Calculated properties

When Al<sub>7</sub>Ag (No. 123) is calculated with PBEsol, the electrical resistivity at 300 K is 5.3 μΩ-cm.

We ran r2SCAN+rVV10 on Heusler MnCo<sub>2</sub>Sb (No. 225) (external pressure of 1.5 GPa) and found that its magnetic moment is 1.50 μB/atom.

When Zn<sub>4</sub>Ag<sub>3</sub>Co (No. 123) is calculated with HISS+SOC, the theoretical band gap E<sub>g</sub> is 0.00 eV.

We ran BEEF-vdW on CuRu<sub>2</sub>Ta (No. 225) (at the lattice parameters of TaRu<sub>2</sub>Al) and found that its mean density of states in a window of roughly ±0.2 eV centred on E<sub>F</sub> is 1.353 states/eV per atom and its mean Fermi velocity ⟨v<sub>F</sub>⟩ is 2.740 10⁵ m/s.

We ran r2SCAN+D3(BJ)-ATM on BiIn<sub>2</sub>SbS<sub>6</sub> (No. 31) and found that its conduction-band effective mass is 0.42 m0.

When ordered Sc<sub>0.75</sub>Al<sub>0.25</sub>N (No. 166) (-1% (0001) biaxial strain) is calculated with PBEsol, the volume per atom is 10.3 Å³/atom.

We ran r2SCAN on Co<sub>2</sub>CaSiSb (No. 107) (-1.2% (001) biaxial strain) and found that its minimum optical phonon frequency ω<sub>min</sub> at the Γ point (imaginary modes negative) is 157.8 cm⁻¹.

When SmKSe<sub>2</sub> (No. 166) is calculated with PBEsol, the cell parameter a is 4.271 Å, the c is 22.45 Å, the mass density is 4.880 g/cc, the mean nearest-neighbor separation is 3.009 Å, the shortest Sm–neighbor distance in the first coordination shell is 2.911 Å and the maximum first-shell Sm–neighbour separation r<sub>max</sub> is 2.911 Å.

When LuSi2NbO8 (I-4m2) is calculated with LDA, the formation energy from the elements is -3.29 eV/atom.

When Ga<sub>2</sub>In<sub>3</sub>P<sub>2</sub>Sb<sub>3</sub> (No. 5) (-0.8% (010) biaxial strain) is calculated with r2SCAN, the cell parameter a is 13.54 Å, the b lattice parameter is 6.179 Å, the c is 9.531 Å, the mass density is 5.339 g/cc, the mean nearest-neighbor separation is 2.509 Å and the shortest Sb–neighbor distance in the first coordination shell is 2.638 Å.

We ran HSE06 on ScTi2N (Cmmm) and found that its volume per atom is 15.0 Å³/atom.

When AlGaAg<sub>2</sub>S<sub>4</sub> (No. 82) is calculated with LDA, the Debye temperature from elastic wave velocities is 277.4 K.

When Ga9NAs8 (P31m) (+2.4% biaxial strain in the (10-10) plane, other dimensions held) is calculated with r2SCAN+rVV10, the theoretical band gap E<sub>g</sub> is 0.00 eV.

We ran PET-OMAD-S (machine-learned potential) on Rh<sub>2</sub>GeSb (No. 26) (remark: without LO-TO splitting) and found that its highest-frequency Γ mode without LO–TO splitting is 253 cm⁻¹.

We ran r2SCAN+D3(BJ) on V<sub>2</sub>Mg<sub>2</sub>I<sub>3</sub>Br<sub>5</sub> (No. 8) (remark: not the ground state) and found that its average distance from I to its 3 nearest neighbors is 2.840 Å and its average distance from Br to its 3 nearest neighbors is 2.677 Å.

We ran EAM (force field) on NiCuAl2 (P4/mmm) and found that its volume per atom is 13.7 Å³/atom.

When In4P3Sb (Amm2) is calculated with PET-MAD-S 1.6 (machine-learned potential), the formation energy from the elements is -0.29 eV/atom.

When BaN6 (Fddd) is calculated with HSE06, the volume per atom is 17.6 Å³/atom.

When Zn<sub>2</sub>AgAu<sub>2</sub>Sr (No. 164) is calculated with PBEsol, the C<sub>33</sub> is 75.07 GPa, the C<sub>44</sub> is 26.75 GPa, the direction-averaged Drude plasma frequency is 5.701 eV, the ω<sub>p</sub> (basal plane) is 6.348 eV, the ω<sub>p</sub> ∥ c is 4.113 eV and the direction-averaged resistivity scaling figure of merit (ρ<sub>0λ</sub>) is 13.48 10⁻¹⁶ Ω m².

We ran PET-OMat-S (machine-learned potential) on Ta5Ge (P2/m) and found that its volume per atom is 17.7 Å³/atom.

We ran PBEsol on Hf<sub>3</sub>Ba<sub>4</sub>O<sub>10</sub> (No. 139) (external pressure of 8 GPa) and found that its theoretical smallest direct gap is 3.589 eV.

We ran PET-OMat-S (machine-learned potential) on Si<sub>13</sub>C (No. 119) and found that its minimum optical phonon frequency ω<sub>min</sub> at the Γ point (imaginary modes negative) is 90.15 cm⁻¹.

When SnBe<sub>2</sub>GeP<sub>4</sub> (No. 82) ((001) plane strained biaxially by -1.5%, remaining dimensions unchanged) is calculated with WC, the theoretical band gap E<sub>g</sub> is 0.74 eV.

When In<sub>4</sub>N<sub>3</sub>P (No. 156) is calculated with MACE-MPA-0 (machine-learned potential), the formation energy from the elements is 0.06 eV/atom.

When TiHfNi (Fmmm) (on the lattice of TiTaNi) is calculated with PBEsol, the total EPC strength λ is 0.504 and the electron MFP at 300 K is 2.261 nm.

We ran r2SCAN on Cd<sub>2</sub>Mg<sub>2</sub>STe<sub>3</sub> (No. 8) ((001) plane strained biaxially by -3.6%, remaining dimensions unchanged) and found that its mean nearest-neighbor separation is 2.595 Å, its shortest S–neighbor distance in the first coordination shell is 2.461 Å and its maximum first-shell S–neighbour separation r<sub>max</sub> is 2.541 Å.

When ZnIrNbMg (No. 216) is calculated with r2SCAN, the theoretical smallest direct gap is 0.771 eV.

When CaSrNBr (No. 166) is calculated with HSE06, the minimum optical phonon frequency ω<sub>min</sub> at the Γ point (imaginary modes negative) is 49.73 cm⁻¹.

Experiment gives Fe3Ge (Pm-3m) a net moment of 1.65 μB/atom (by magnetisation measurements). We ran N12-SX on L12 Fe<sub>3</sub>Ge and found that its magnetic moment is 1.83 μB/atom.

When Al<sub>3</sub>NiRu<sub>2</sub> (No. 65) is calculated with HSE06, the volume per atom is 12.7 Å³/atom.

When Sn<sub>2</sub>Pb<sub>2</sub>SSe<sub>3</sub> (No. 25) (under uniaxial strain of +0.75% in the [010] direction) is calculated with PBEsol, the elastic strain energy is 0.641 meV per atom and the uniaxial stress (tension positive) is 1.014 GPa.

We ran optB88-vdW on GaNb<sub>5</sub> (No. 10) and found that its volume per atom is 17.6 Å³/atom.